Computed values

NaS₂Sb [No. 12] | DFT (r2SCAN) | shortest distance from Sb to its first shell of neighbours 2.427 Å | longest distance from Sb to its first shell of neighbours 2.879 Å
Ru [Fm-3m] | DFT (r2SCAN) | elastic constant C44 267.2 GPa | Poisson's ratio (Hill average) 0.249 | longitudinal speed of sound in a polycrystal 6.992 km/s | transverse speed of sound in a polycrystal 4.043 km/s | elastic Debye temperature 559.6 K; vs experiment: Ru (A3, P63/mmc): Debye temperature 580 K; Ru (P63/mmc): longitudinal speed of sound 6.534 km/s (298 K), transverse speed of sound 3.93 km/s (single crystal, 295 K); Ru (hcp, P63/mmc): Poisson's ratio 0.25 (298 K, annealed)
Ba₂HfSe₄ [No. 11], under +1.12% shear between [100] and [010] | DFT (PBEsol) | mean electron mass 0.63 m_e
I₆KMnSnTl [No. 146], in the TlAgMnSnI₆ lattice | LAK | largest spin moment on one atom 4.446 μB
Ge₂HgO₅ [No. 2] | DFT (PBEsol) | energy of formation -1.39 eV/atom
Br₆CdSn [No. 148] | LAK | median energy of the optical transitions 6.922 eV
CoGe₂NiSc [No. 119] | SevenNet-0 (machine-learned potential) | bulk modulus 133 GPa
CoCu₆Pt [No. 123], (001)-plane biaxial strain: +2.4%, cell clamped out of plane | PET-OMat-S (machine-learned potential) | energy relative to the unstrained cell 13.48 meV/atom | mean in-plane stress, positive in tension 6.925 GPa
Co₃Cu [No. 187], +1.6% (0001) biaxial strain | DFT (PBEsol) | lattice constant a 2.501 Å | lattice constant c 7.996 Å | density 9.218 g/cm³ | mean distance to the nearest neighbour 2.433 Å | shortest distance from Cu to its first shell of neighbours 2.501 Å | longest distance from Cu to its first shell of neighbours 2.522 Å
Au₃NaTe₄Zr [No. 111], -1.2% (100) biaxial strain | r²SCAN+SOC (remark: doubtful) | mean electron mass 0.50 m_e
PtS₆Zr₂ [No. 162], +1% (0001) biaxial strain | HSE06+D3 | strain normal to the (0001) plane -0.631 %
Sc3GaAl2N6 [Cm], +1.6% uniaxial strain along [001], other dimensions held | SCAN | mean electron mass 0.81 m_e
MnLa2C2 [I4/mmm] | PBEsol+DMFT | largest lasting moment of a d shell in the paramagnet 2.492 μB | largest instantaneous moment of a d shell 2.865 μB
BaBi₄CaHg₂ [No. 74] | DFT (r2SCAN) (remark: doubtful) | density of states within about 0.4 eV of the Fermi level 0.415 states/eV per atom
Al₁₅Hf₅La₃O₃₇ [No. 9] | DFT (PBEsol) (remark: doubtful: the cell isn't fully relaxed) | bulk modulus 133 GPa
O₈P₂Zn₃ [No. 2], -2.25% [010] uniaxial strain | r²SCAN+D4 | mean electron mass 0.43 m_e